| Crystal | Symmetry | System | Method | Remark | Result | observed |
|---|---|---|---|---|---|---|
| rhombohedral AlCu2Pd4Y | R-3m | - | hybrid DFT (HSE06) | - | electronic density of states near the Fermi level (within about 0.2 eV) 0.347 states/eV per atom | - |
| orthorhombic CuIrZn6 | Pmm2 | - | MACE-MPA-0 (machine-learned potential) | - | lowest zone-centre optic mode frequency (negative when imaginary) 71.47 cm⁻¹ | - |
| AuSnBi | I4mm | - | DFT (LDA) | without LO-TO splitting | top zone-centre optical mode 116 cm⁻¹ | - |
| rhombohedral MoZr6 | R-3 | - | EAM (force field) | without LO-TO splitting | top zone-centre optical mode 202 cm⁻¹ | - |
| O2Sn | - | 2D slab | optB88-vdW | - | computed Eg^dir 2.768 eV | - |
| hexagonal GaMn4N2Zn | P-6m2 | - | DFT-PBEsol | - | magnetization M 0.83 μB per atom | - |
| tetragonal Fe2MnNi2Pt | P4mm | biaxial ε∥ = +2%, (001) plane | MACE-MPA-0 (machine-learned potential) | - | energy difference ΔE with respect to the unstrained lattice 3.848 meV per atom; average in-plane stress (tensile positive) 2.187 GPa | - |
| orthorhombic AlInN2 | Pca21 | constrained to the GaAlN2 lattice | PBE0 | - | computed energy gap 4.24 eV | Al0.5In0.5N (alloy, wurtzite, P63mc): optical gap 2.56 eV (film, sputtered on sapphire, degenerate n-type 10^20-10^21 cm-3, Burstein-Moss shifted) |
| monoclinic C7H5BrS2 | P21 | - | rVV10 | - | hole effective mass (harmonic mean over directions) 2.411 m_e | - |
| monoclinic C10H12N2 | Cc | pressurized to 1 GPa | r2SCAN0 | - | computed energy gap 4.67 eV | - |
| monoclinic In2O3 | C2/m | biaxially strained by +3% in the (001) plane, cell otherwise fixed | DFT (r2SCAN) | - | computed energy gap 1.00 eV | unstrained In2O3 (cubic, Ia-3): band gap 2.6 eV (indirect, forbidden) |
| tetragonal Cu2EuSi2 | I4/mmm | pressurized to 4 GPa | PET-OMat-S (machine-learned potential) | - | volume per atom 16.0 A^3/atom | - |
| rhombohedral NaO2Yb | R-3m | - | hybrid DFT (HSE06) | 4f levels left out | computed Eg^dir 5.881 eV | band gap 4.5 eV (optical absorption) |
| Co2NiGa | P4/mmm | on the lattice of Pt2NiGa | MS-B86bl | - | magnetization M 0.87 μB per atom | - |
| BeCu2SiSe4 | Pmm2 | - | DFT (r2SCAN) | - | volume per atom 19.8 A^3/atom | - |
| rhombohedral AlGdH6 | R-3m | - | DFT-PBEsol | - | volume per atom 8.4 A^3/atom | - |
| monoclinic Ba2In2O5 | P21/c | - | DFT (r2SCAN) | - | crystal density 4.711 g/cm3; mean distance to the closest neighbouring atom 2.147 Å; length of lattice vector a 9.273 Å; lattice parameter b 7.295 Å; c-axis lattice parameter 6.310 Å; conventional unit-cell parameter β 105.2 degrees | - |
| Sr2Y2O5 | P4/mmm | - | CHGNet 0.3.0 (machine-learned potential) | - | Hill-averaged shear modulus GH 36.77 GPa; Young's modulus (Voigt–Reuss–Hill average) 98.30 GPa; second-order elastic constant C11 181.7 GPa; second-order elastic constant C12 111.7 GPa; second-order elastic constant C13 58.58 GPa; second-order elastic constant C33 122.7 GPa | - |
| orthorhombic Al2GaN3 | Amm2 | - | DFT-PBEsol | - | computed Eg^dir 2.294 eV | Al2GaN3 (alloy, P63mc): band gap 4.87 eV (film, optical transmittance and reflectance) |
| Ca2Pd6B | Fm-3m | - | PET-MAD-S 1.6 (machine-learned potential) | - | lowest zone-centre optic mode frequency (negative when imaginary) 82.66 cm⁻¹ | - |
| triclinic Ag2SiSnTe4 | P1 | uniaxial strain ε = +3% along [010] | DFT-PBEsol | - | computed energy gap 0.15 eV | - |
| tetragonal Ba2CaCu2O8Tl2 | I4/mmm | pressurized to 16 GPa | SG4 | - | electronic density of states near the Fermi level (within about 0.4 eV) 0.154 states/eV per atom | - |
| tetragonal BaBiCdF | P4/nmm | - | DFT-PBEsol | doubtful: the gap is so narrow that the bands may be inverted | hole effective mass (harmonic mean over directions) 0.213 m_e | - |
| YSc2InN4 | P2/m | - | DFT (r2SCAN) | - | E_form -1.56 eV per atom | - |
| 8H-CSi | - | sheared by +5.4% between the [11-20] and [1-100] axes | evGW0@r2SCAN | - | onset of the high-absorption region (α ≥ 10/μm) 5.604 eV; power reflection coefficient at 589 nm 19.18 %; n(589 nm) 2.558; extinction coefficient at 589 nm 0.000; n(193 nm) 3.742; extinction coefficient at 193 nm 0.596 | unstrained CSi (phase not stated): refractive index 2.65 (powder) |
| trigonal K5P2Rb | P3m1 | - | PET-OMat-S (machine-learned potential) | - | lowest zone-centre optic mode frequency (negative when imaginary) 48.88 cm⁻¹ | - |
| B-V2O5 | C2/c | - | DFT (r2SCAN) | - | hole effective mass (harmonic mean over directions) 1.795 m_e | - |
| trigonal AuGaSTe | P3m1 | - | HSE06+D3(BJ) | - | electronic density of states near the Fermi level (within about 0.2 eV) 0.263 states/eV per atom | - |
| hexagonal CCdCsFO3 | P-6m2 | - | PBEsol+D3(BJ) | doubtful | hole effective mass (harmonic mean over directions) 5.091 m_e | - |
| rhombohedral AgAl4 | R-3m | uniaxially strained by -3.6% along [1-100], zero transverse strain | HISS | - | computed energy gap 0.00 eV | - |
| CuNiO2 | C2/m | spins parallel | DFT (r2SCAN) | - | largest local magnetic moment (spin contribution) 1.530 μ_B | - |
| tetragonal Br2Cl4Rb2Te | I4/mmm | - | WC | - | computed energy gap 2.29 eV | - |